Calculated properties

crystal, symmetry, system, measured, functional, remark, result
CrMnBi2, "Pnnm, no. 58", -, -, DFT-LDA, doubtful: it includes the strain energy of another functional's geometry, E_f 0.5 eV per atom
InGaAlP3, "C222_1, no. 20", -, -, PW91, doubtful, electron band mass 0.45 mₑ
aluminium antimonide, "Pa-3, no. 205", -, "AlSb (cubic, F-43m): formation enthalpy -50.2 kJ/mol (298 K)", PBE+D4, -, E_f 0.0 eV per atom
InGaO3, "R3c, no. 161", (0001) plane strained biaxially by +3%, -, AM05, -, "orientationally averaged effective hole mass (harmonic average) 1.689 mₑ; elastic strain energy 22.56 meV/atom; average in-plane normal stress (+ tensile, − compressive) 10.39 GPa"
SnMoSe4, "P2_1/m, no. 11", shear strain of +1.5% between the [010] and [100] directions, -, PBE+D3(BJ), -, D(E) averaged from about 0.4 eV below to about 0.4 eV above EF 0.355 states/eV per atom; elastic strain energy 0.669 meV/atom; τ 0.616 GPa
breithauptite (nickel monoantimonide), -, under uniaxial strain of +1% in the [0001] direction, -, DFT-LDA, -, wavenumber of the lowest-lying optical phonon at the Brillouin zone centre (negative if imaginary) 138.9 cm^-1
TiSi2O6, "C222, no. 21", under uniaxial strain of -2.4% in the [010] direction, -, HSEsol, -, calculated energy gap 5.9 eV
RbMnSb, "P4/nmm, no. 129", -, "a = 4.717 Å (powder, 9.9 K, neutron diffraction)", DFT (PBEsol), -, a 4.565 Å; cell parameter along the c axis 8.563 Å; crystallographic density Dx 4.880 g/cm^3; average distance from each atom to its closest neighbor 3.000 Å; shortest Sb–X distance (X in the first shell) 2.722 Å; longest Sb bond length in the first coordination shell 2.722 Å